First-principles data

| Formula | Space group | measured | Functional | Remark | Calculated band gap [eV] |
|---|---|---|---|---|---|
| α-CdP₂ | - | CdP2 (P43212): band gap 2.02 eV (single crystal, 293 K) | DD-RSH-CAM with spin-orbit coupling | - | 2.1 |
| AlSrGeH | P3m1 | - | HSE06 hybrid DFT | - | 1.2 |
| beta-BiI | - | band gap 0.09 eV (ARPES) | HSE06 hybrid DFT | - | 1.2 |
| Mg2H(BH4)3 | R32 | - | HSE06 hybrid DFT | - | 6.9 |
| kesterite ZnCu₂SiS₄ | - | ZnCu2SiS4 (wurtz-stannite, Pmn21): band gap 2.97 eV (300 K, indirect) | HSE06 hybrid DFT | - | 3.0 |
| monoclinic double perovskite FeCoLa₂O₆ | - | - | r2SCAN meta-GGA | - | 0.0 |
| RbCaO₇ | Pm | - | r2SCAN meta-GGA | - | 0.4 |
| Lu₂O₂S | P3̄m1 | optical gap 4.48 eV (at an unstated temperature, by diffuse reflectance, on a powder) | DD-RSH-CAM with spin-orbit coupling | - | 4.7 |
| RuP₄ | C2/c | RuP4 (r, CdP4 type, P21/c): band gap 0.38 eV (powder, 300 to 500 K, thermal gap, twice the resistivity activation energy, resistivity vs temperature) | HSE06 hybrid DFT | - | 1.6 |
| Ba₂OSe | P4/nmm | - | HSE06 hybrid DFT | - | 3.1 |
| AlNaPo₂ | I4/mcm | - | HSEsol | - | 1.4 |
| LuLiO₂ | Pnma | - | DD-r²SCANH with spin-orbit coupling | - | 7.5 |
| AgLuSe₂ | R3̄m | - | HSE06 hybrid DFT | - | 2.1 |
| VTaCu₆S₈ | F4̄3m | - | DD-r²SCANH with spin-orbit coupling | - | 2.4 |
| LiIrSe2 | P-3m1 | - | HSE06 with spin-orbit coupling | - | 1.7 |
| ScHoS₃ | R32 | - | HSE06 hybrid DFT | 4f levels left out | 2.9 |
| LiSrP | Pnma | - | r2SCAN meta-GGA | - | 1.6 |
| NbMgNa₃O₅ | C2/c | - | HSE06 hybrid DFT | - | 5.3 |
| CoLaSrO₄ | I4mm | - | r2SCAN meta-GGA | - | 0.4 |
| Hg₃TeI₄ | R3c | - | HSE06 hybrid DFT | - | 2.2 |
| Na₂H₅B | Pc | - | HSE06 hybrid DFT | - | 5.3 |
| YLiSe₂ | R3̄m | - | an optimally tuned hybrid with spin-orbit coupling | - | 2.8 |
| NaAuTe | P63/mmc | - | HSE06 hybrid DFT | - | 0.0 |